DFT results

In experiments on unstrained CdZnSe2 (alloy, F-43m), the band gap is 2.1 eV (experimental value quoted from Adachi's 2009 compilation). CdZnSe2 (P-4m2) (+1% biaxial strain in the (001) plane) was studied in r²SCAN, where its calculated smallest direct gap equals 1.301 eV.
In3AlAsSb3 (P3m1, #156) was studied in GGA-PBEsol (remark: without LO-TO splitting), where its highest zone-center phonon frequency equals 307 cm-1.
Within r2SCAN+SOC, SrCa3Cu2 (P4mm, #99) is found to have a calculated band gap of 0.00 eV.
Within SOGGA, CoAuAg2 (R3m) is found to have a net magnetic moment of 0.43 μB/atom.
Ru2Al3 (I4/mmm, #139) was studied in v2-sregTM, where its density of states within about 0.2 eV of the Fermi level equals 0.264 states/eV per atom.
CaZn2TeO6 (R3, #146) was studied in r²SCAN, where its mean electron effective mass equals 0.34 m_e.
Within BLYP, BiFeO3 (Pm, #6) (remark: not the ground state; doubtful: it includes the strain energy of another functional's geometry) is found to have a formation energy of -1.25 eV/atom.
Within PET-OMat-S (machine-learned potential), La3SbBi2 (Immm, #71) is found to have a volume of 36.3 Å³/atom.
Within PBEsol+DMFT, BaNi2P2 (I4/mmm) (+3.6% biaxial strain in the (001) plane) is found to have a largest lasting moment of a d shell in the paramagnet of 0.061 μB, a largest instantaneous moment of a d shell of 1.003 μB and a mass enhancement of the quasiparticles of 1.189.
YTlGeCl6 (P312, #149) was studied in GGA-PBEsol (remark: doubtful: two programs disagree under PBEsol), where its mean electron effective mass equals 3.42 m_e.
Within PET-MAD-S 1.6 (machine-learned potential), TiRuRhMg (F-43m, #216) is found to have a volume of 14.5 Å³/atom.
wurtzite BeS (P = 16 GPa) was studied in PBEsol on HSE06 bands + spin-orbit coupling (remark: doubtful), where its electron mobility at 300 K (mean over directions) equals 1187 cm²/(V s), its electron mobility at 300 K (in the basal plane) equals 941.2 cm²/(V s) and its electron mobility at 300 K (along c) equals 1677 cm²/(V s).
Within r2SCAN+D3(BJ), Y4Se3SCl4 (Fmm2, #42) ([100], [001] shear strain component = +2.25%) is found to have an energy relative to the unstrained cell of 0.319 meV/atom and a shear stress of 0.167 GPa.
V5Mo (P4/mmm, #123) was studied in r²SCAN, where its lowest optical phonon at the zone centre (negative if imaginary) equals -40.45 cm⁻¹.
Within SevenNet-0 (machine-learned potential), Ba2Sr2As2O (I4/mmm, #139) is found to have a bulk modulus of 41 GPa.
Ba2CuAu (P63/mmc, #194) was studied in r²SCAN (remark: without LO-TO splitting), where its highest zone-center phonon frequency equals 134 cm-1.
ZrMn2As2 (I4/mmm, #139) was studied in MS-PBEl, where its net magnetic moment equals 1.16 μB/atom.
Within GGA-PBEsol, CsK3Au2Bi2 (Pm, #6) is found to have a bulk modulus of 16 GPa.
K3CrMo2O6 (C2/m, #12) was studied in OFR2 (remark: not the ground state), where its density of states within about 0.4 eV of the Fermi level equals 0.187 states/eV per atom, its spin polarisation near the Fermi level equals -3.74 % and its largest spin moment on one atom equals 2.673 μB.
Within HSE06+D3(BJ), N4IBr3Cl4 (P-1, #2) (remark: doubtful) is found to have a hole mass (harmonic mean over directions) of 1.687 m_e.
Within optB86b-vdW, scheelite-type LuVO4 (I41/a, #88) is found to have a formation energy of -3.17 eV/atom.
Within HSE12s+SOC, Cs2Al2P2S (C2/m, #12) is found to have a mean electron effective mass of 0.40 m_e.
SrAg2GaGe (I4mm, #107) was studied in MACE-MPA-0 (machine-learned potential), where its formation energy equals -0.35 eV/atom.
ZrTiTe4 (C2/m) (-1.2% uniaxial strain along [100]) was studied in HSE06+D3(BJ), where its volume equals 25.9 Å³/atom.
TiNiCu2 (P4/nmm, #129) was studied in optPBE-vdW, where its density of states within about 0.2 eV of the Fermi level equals 0.525 states/eV per atom.
Si2CN4 (Aea2, #41) (uniaxially strained by +2.4% along [100], zero transverse strain) was studied in HISS, where its calculated band gap equals 6.49 eV.
Within r2SCAN+rVV10, SnTi2S2Se4 (C2) is found to have a density of states within about 0.2 eV of the Fermi level of 0.139 states/eV per atom.
Within DFT-LDA, LuRhH6 (R-3m, #166) is found to have a formation energy of -0.51 eV/atom.
BeCu2SnTe4 (I-4, #82) was studied in PBEsol+D3(BJ), where its volume equals 25.4 Å³/atom.
Within MS-B86bl, RuPdZn2 (P4/mmm, #123) is found to have a formation energy of -0.19 eV/atom.
Within r²SCAN, PbGe2Te3 (Cm, #8) (biaxially strained by +1% in the (001) plane) is found to have a lattice constant a of 7.449 Å, a lattice constant b of 13.13 Å, a lattice constant c of 4.529 Å, a density of 6.449 g/cm³, a mean distance to the nearest neighbour of 2.850 Å and a shortest distance from Te to its first shell of neighbours of 2.785 Å.
In2SnBr2I2 (C2/m, #12) was studied in HSE, where its calculated smallest direct gap equals 1.706 eV.